Simulation summary

| compound | symmetry | case | method | remark | result | measured |
|---|---|---|---|---|---|---|
| Ru4LaSb12 | Im-3, No. 204 | - | B3LYP | - | shear modulus of a randomly oriented polycrystal 51.2 GPa; Young's modulus of a randomly oriented polycrystal 130 GPa; aggregate Poisson's ratio 0.267; c11 189 GPa; c12 44.5 GPa; c13 44.5 GPa | C11 167.6 GPa (single crystal, 77 K, ultrasound) |
| TiBr2 | P-3m1, No. 164 | - | vdW-DF3-opt2 | in its own antiferromagnetic order | net spin moment 0.00 μ_B/atom | - |
| NaCl-type ThC | - | - | rVV10 | - | lattice parameter along the a axis 5.402 Å | a = 5.346 Å (fcc) |
| monazite-type EuPO4 | - | - | B3LYP | - | site-resolved spin magnetic moment of Eu 5.92 μ_B | - |
| La2S3 | Pnma | - | MS2 | - | longitudinal sound speed 4.96 km s⁻¹; transverse sound velocity 2.67 km s⁻¹; Debye temperature TD 304 K | Debye temperature 317 K (α) |
| orthorhombic SnSe | Pnma, No. 62 | - | r2SCAN | of the electrons alone, at long wavelengths | optical refractive index 3.64; double refraction 0.198 | refractive index 3.9 (orthorhombic distorted rock salt, 300 K) |
| orthorhombic GaLiSe2 | - | - | PBEsol | - | lattice parameter along the a axis 6.852 Å; length of lattice vector b 8.237 Å; unit-cell edge length c 6.561 Å | a = 6.832, b = 8.237, c = 6.535 Å (diffraction, on the paper's own axes) |
| tetragonal SrC2 | - | - | PBE | - | calculated bandgap 1.69 eV | - |
| rocksalt SrSe | - | - | r2SCAN+D3 | - | electronic dielectric constant 4.72 | electronic permittivity 4.24 |
| B2 CoZr | Pm-3m, No. 221 | - | PET-OMat (a learned potential that was trained on PBE), at its own relaxed structure and not DFT's | - | formation energy from the elements -0.31 eV/atom | formation enthalpy -71.6 kJ/mol, or -0.371 eV/atom (298 K, direct synthesis calorimetry) |
| Li2WO3(TeO3) | P21/c | - | SCAN | - | average volume per atom 12.1 Å^3/atom | volume 12.21 Å³/atom (293 K, diffraction) |
| YAH (AlYO3) | - | with r2SCAN cell and atomic positions | DD-r2SCANH with spin-orbit coupling | - | calculated bandgap 6.79 eV | - |